{"formula": "Heusler Ni2MnSn", "sg": "Fm-3m", "xc": "r2SCAN", "volume [Å³ per atom]": 13.6, "expt.": "volume 13.85 Å³/atom (diffraction)"}